Computed values

## IrTeI (C2/m)
HSE06 results
theoretical band gap E_g: 1.37 eV

## potassium bismuth oxide (K3BiO3) (#8), ISPIN = 1
r2SCAN results
theoretical band gap E_g: 2.47 eV

## CaGeF6 (#148)
r2SCAN results
theoretical band gap E_g: 7.48 eV

## Ruddlesden-Popper Zr2Ba3S7 (#139)
r²SCAN+rVV10 results
theoretical band gap E_g: 0.78 eV
measured: Zr2Ba3S7 (P42/mnm): band gap 1.28 eV (single crystal, 295 K, photoluminescence peak)

## CsMo3O8 (P-3m1)
HSE06 results
theoretical band gap E_g: 2.06 eV

## zinc indium gallium sulfide (ZnInGaS4) (#156)
r²SCAN+rVV10 results
theoretical band gap E_g: 0.00 eV

## Lu3Ta2O10H (#7)
r²SCANh results
theoretical band gap E_g: 4.87 eV

## YNi3CuAl intermetallic (#10)
r2SCAN results
theoretical band gap E_g: 0.00 eV

## KReO2F4 (P-421m)
DD-r²SCANH with spin-orbit coupling results
theoretical band gap E_g: 7.98 eV

## Sr2FeIrO6 (I4/mmm)
r2SCAN results
theoretical band gap E_g: 0.00 eV

## MnFe2SiO6 (P-1)
PBE results
theoretical band gap E_g: 0.17 eV

## aluminum oxyhydroxide (AlO(OH)) (#8)
PBE0 results
theoretical band gap E_g: 8.49 eV

## wurtzite-derived Mg2SbN3
HSE06 results
theoretical band gap E_g: 2.70 eV

## FeTe3I2 (#63)
HSE06 results
theoretical band gap E_g: 0.74 eV

## thorium zinc bismuth nitride (ThZnBiN) (#129)
r2SCAN results
theoretical band gap E_g: 0.18 eV

## lithium zinc iodide (Li2ZnI4) (#82)
r²SCANh results
theoretical band gap E_g: 4.49 eV